Calculated properties

* ordered AlAs0.5Sb0.5 in No. 31, uniaxial [010] strain of -3%: HSE06 hybrid DFT theoretical lowest direct bandgap 1.654 eV
* ZrSn4S8Se2 in No. 156, (0001)-plane biaxial strain: +1%: HSE06@PBE theoretical lowest direct bandgap 1.959 eV
* CsBa2PCl2 in No. 187: GW (G0W0 from PBE) theoretical lowest direct bandgap 2.128 eV
* ordered In0.5Ga0.5Se in No. 23, +1.5% equibiaxial strain in (001), other strain components zero: DFT (PBE) (remark: doubtful: the gap is so narrow that the bands may be crossed or inverted) theoretical lowest direct bandgap 0.115 eV
* ordered Sn0.5Ge0.5O in No. 129: PBE0@PBE theoretical lowest direct bandgap 3.299 eV
* CsGe3P3 in No. 26: DFT (PBEsol) theoretical lowest direct bandgap 1.268 eV
* TaNbO5 in No. 6, uniaxial [001] strain of -1%: mBJ theoretical lowest direct bandgap 3.488 eV
* zinc blende cadmium monosulfide in No. 216: HSE06@PBE theoretical lowest direct bandgap 2.023 eV [lab value: band gap = 2.53 eV (zincblende)]
* Ga3P2As in No. 156, [1-100]–[0001] shear strain: +5.4%: DFT (PBEsol) theoretical lowest direct bandgap 1.031 eV
* wurtzite ZnTe in P63mc, +0.8% biaxial strain in the (0001) plane: GLLB-SC theoretical lowest direct bandgap 1.756 eV [lab value: ZnTe (P63mc): band gap = 2.3 eV (nanostructure, micro-photoluminescence of single nanowires at room temperature)]
* Sn2SiGe7C10 in C2, +2.25% shear strain between [100] and [001]: r2SCAN meta-GGA theoretical lowest direct bandgap 1.630 eV
* aluminium nitride: DFT (PBE) theoretical lowest direct bandgap 4.056 eV [lab value: band gap = 6.2 eV (2H, direct)]